First-principles data

Crystal; Symmetry; System; Theory; Result; expt.
Fe2LaP2; I4/mmm; -; DFT-PBEsol; "density 6.792 g/cm³; mean distance to the nearest neighbour 2.367 Å; lattice constant a 3.785 Å; lattice constant c 10.67 Å; mean distance from the Fe site to its 4 nearest neighbours 2.181 Å"; a = 3.838, c = 11.006 Å (295 K)
CdTe; -; P = 1.5 GPa; HSE03; calculated band gap 1.39 eV; CdTe (cubic, F-43m) at ambient pressure: band gap 1.45 eV
Ag4CdMg3; Im-3m; -; DFT-PBEsol; "density of states within about 0.4 eV of the Fermi level 0.268 states/eV per atom; shear modulus (Hill average) 29.48 GPa; Young's modulus (Hill average) 78.70 GPa; highest zone-centre vibration of the computed cell 253.4 cm⁻¹; energy of mixing from MgAg and CdAg in the Pm-3m structure -6.564 meV/atom; Poisson's ratio (Hill average) 0.335"; -
cubic O3Re; Pm-3m; -; DFT-PBEsol; phonon-limited resistivity at 300 K 4.9 μΩ cm; resistivity 6.95 μΩ cm (300 K)